r2SCAN+rVV10 predicts that P2TeSe6 in R3 has an energy above hull (E_hull) of 0.0 meV/atom, an E_coh of 2.94 eV atom⁻¹, a mass density of 4.56 g cm⁻³ and a formation energy with SOC of -0.070 eV atom⁻¹.
r²SCAN predicts that BaNb2N4 in Cc has a clamped-ion dielectric permittivity ε(∞) of 5.87, a vibrational part of the static dielectric constant of 8.67, a refractive index of 2.42, a Δn of 0.199, a reflectance R (hν < Eg) of 0.173 and an electronic polarisability of 20.0 Å³ per formula unit.
PBEsol+SOC predicts that BaPt3Cu2 in P6/mmm has a maximum phonon energy of 32 meV.
Experimentally, ScS (Fm-3m) has a volume of 17.23 Å³/atom (diffraction) and a density of 3.59 g/cm³ (pycnometry). r²SCAN predicts that rocksalt scandium monosulfide in Fm-3m has a ΔVZP/V_static of 0.68 % of volume, an equilibrium volume at 300 K of 17.92 Å³/atom, a crystal density (300 K) of 3.57 g cm⁻³, a static bulk modulus B0 of 106 GPa, a 0 K bulk modulus of 103 GPa and a 300 K bulk modulus of 101 GPa.
r2SCAN+SOC predicts that hole carriers in ZrSn2O6 in P-31m has a S (900 K, doping 1e+18 cm⁻³) of 874 μV K⁻¹, a S (900 K, doping 1e+19 cm⁻³) of 676 μV K⁻¹, a S (900 K, doping 1e+20 cm⁻³) of 478 μV K⁻¹ and a S (900 K, doping 1e+21 cm⁻³) of 280 μV K⁻¹.
r2SCAN+U predicts that Y2FeRuO7 in Imma (T = 300 K) has a κL ∥ a (within one 100 nm grain) of 2.3 W/(m·K), a lattice thermal conductivity along the b axis within a single 100 nm grain of 2.2 W/(m·K) and a c-axis lattice thermal conductivity of a single 100 nm grain of 2.1 W/(m·K).
r²SCAN predicts that Sr2RuH6 in Fm-3m has an rms atomic displacement of strontium per Cartesian direction at 298 K of 0.090 Å, an rms atomic displacement of ruthenium per Cartesian direction at 298 K of 0.075 Å and an rms atomic displacement of hydrogen per Cartesian direction at 298 K of 0.156 Å.
r²SCAN gives Mg2Rh3O8 in C2/m a phonon free energy Fph(50 K) of 71 meV/atom, a phonon free energy Fph(100 K) of 70 meV/atom, a phonon free energy Fph(200 K) of 63 meV/atom, a phonon free energy Fph(298 K) of 49 meV/atom, a phonon free energy Fph(600 K) of -28 meV/atom and a phonon free energy Fph(1000 K) of -185 meV/atom.
r²SCAN gives Hg3BeS4 in I-42m (T = 300 K) a phonon frequency at which cumulative κ_lat reaches 50% of the total of 24 cm⁻¹ and a phonon frequency at which cumulative κ_lat reaches 90% of the total of 190 cm⁻¹.
r2SCAN+rVV10 predicts that La3MnGaSe7 in P63 (T = 300 K) has a κL ∥ a (within one 100 nm grain) of 0.74 W/(m·K), a lattice thermal conductivity along the b axis within a single 100 nm grain of 0.74 W/(m·K) and a c-axis lattice thermal conductivity of a single 100 nm grain of 1.2 W/(m·K).
r2SCAN+SOC gives Zn(NH3)2Se4 in P21 (remark: The undoped crystal's own electrons and holes change the coefficient by 10 μV/K or more up to 10¹⁸ per cm³ at 900 K, and the second set's often at heavier doping and lower temperature too. Those values hang on the gap, and on giving electrons and holes the same relaxation time. r2SCAN usually makes a gap too narrow. HSE06 gives these bands a gap of 1.80 eV) a Seebeck coefficient at zero doping and 600 K with 1/τ(E) ∝ DOS(E) of -960 μV K⁻¹ and a Seebeck coefficient at zero doping and 900 K with 1/τ(E) ∝ DOS(E) of -702 μV K⁻¹.
HSE gives electrons in TmSb in Fm-3m a (S²σ/τ)_max at T = 300 K of 1.0 ×10¹⁰ W/(m K² s), a (S²σ/τ)_max at T = 600 K of 4.1 ×10¹⁰ W/(m K² s) and a (S²σ/τ)_max at T = 900 K of 9.0 ×10¹⁰ W/(m K² s).